Q: What does TM give for NiSi$_{2}$ (#58)?
A: The cell volume per atom is 13.1 Å³ per atom.
In experiments on NiSi2 (Fm-3m), the volume is 13.17 Å³/atom (diffraction).